- cesium bromide (CsBr) (Fm-3m), fixed CsI cell: r²SCAN calculated bandgap energy 4.48 eV; vs measured: unstrained CsBr (Pm-3m): band gap 7.3 eV
- rock-salt VC, (001)-plane biaxial strain: +2%, cell clamped out of plane: rev-vdW-DF2 lowest optical phonon frequency at Γ (imaginary shown as negative) 489.7 1/cm
- VK2PO6 (Fm-3m), under 9 GPa pressure: PBE unit-cell edge length a 7.305 Å, density ρ 4.363 g cm⁻³, mean nearest-neighbor separation 1.924 Å, average distance from the P site to its 6 nearest neighbors 1.736 Å
- Ca2CdNiO6 (P4/mmm): RPBE net spin moment 0.17 μB/atom
- indium gallium phosphide (In5Ga3P8) (C2): SevenNet-l3i5 (machine-learned potential) atomic volume 23.3 Å^3/atom
- InGaSeTe (P-6m2), at 2 GPa: optB88-vdW calculated bandgap energy 0.00 eV
- B5N2P3 (Imm2), (010) biaxial strain, ε = +1%: PET-OMAD-S (machine-learned potential) atomic volume 9.3 Å^3/atom
- La2Ag3Pd3Al4 (Amm2), -1.6% biaxial strain in the (100) plane: PET-MAD-S 1.6 (machine-learned potential) energy relative to the unstrained structure 4.999 meV/atom, mean in-plane normal stress in the tension-positive convention -2.651 GPa